Simulation summary

crystal	symmetry	case	theory	average volume per atom [A^3/atom]	experiment
CuBC4N4	P-43m	under uniaxial strain of -1.5% in the [001] direction	MACE-MPA-0 (machine-learned potential)	15.4	-
Bi6La3SbAs2	C2/m	(010)-plane biaxial strain: +0.5%	DFT-PBEsol	28.1	-
Al7P3As3Sb	R3m	-	DFT-PBEsol	22.6	-
ZnBeSe2	R3m	-	DFT-HSE06	20.1	-
Cd5S2Se3	R3m	-1% biaxial strain in the (0001) plane	Stillinger-Weber (force field)	26.1	-
Be3MgSe4	P6_3mc	-	PET-OMat-S+D3(BJ) (machine-learned potential)	18.8	-
ordered Sr0.5Ca1.5Si0.5Ge0.5O4	C2	-	BLYP+D3(BJ)	14.1	-
Cd2SnSiAsSb3	P1	-	DFT-PBEsol	30.3	-
HgNiYGe2	I-4m2	(001)-plane biaxial strain: +0.75%	DFT (LDA)	17.8	-
ZnCrNb2	P4/mmm	-	PET-OMat-S (machine-learned potential)	15.8	-
ordered Cs0.5Rb0.5Cd0.5Zn0.5F3	F-43m	-	AM05	16.2	-
InO	I4/mmm	-	DFT-PBEsol	18.2	-
ordered Sn0.125Ge0.75Si0.125	I-4	(001)-plane biaxial strain: +1%	DFT-PBEsol	24.0	-
PdNi5B6	Cm	-	MS0	9.0	-
Sn2Ge2Se3Te	Pm	-	r2SCAN+rVV10	27.0	-
ScSb2Se2S2Br	C2/m	-	rVV10	25.8	-
RhV	Pm-3m	-	PET-OMat-S (machine-learned potential)	14.1	RhV (P4/mmm): volume 13.58 Å³/atom (diffraction)
ScFClI	R3m	-	SevenNet-l3i5+D3(BJ) (machine-learned potential)	21.5	-
ZrHfLa2O7	Cm	pressurized to 5 GPa	PET-MAD-S 1.6 (machine-learned potential)	13.1	-
CaK2H3F	Immm	(001)-plane biaxial strain: +1%	DFT-PBEsol	19.2	-
HfTiB4	P6/mmm	-	PET-OMAD-S (machine-learned potential)	9.1	-
Mo2AuC	R3m	-	optPBE-vdW	14.2	-
SnGaV4	P4/mmm	-	DFT-r2SCAN	14.7	-
In2BSb3	I-4m2	-	DFT (LDA)	27.5	-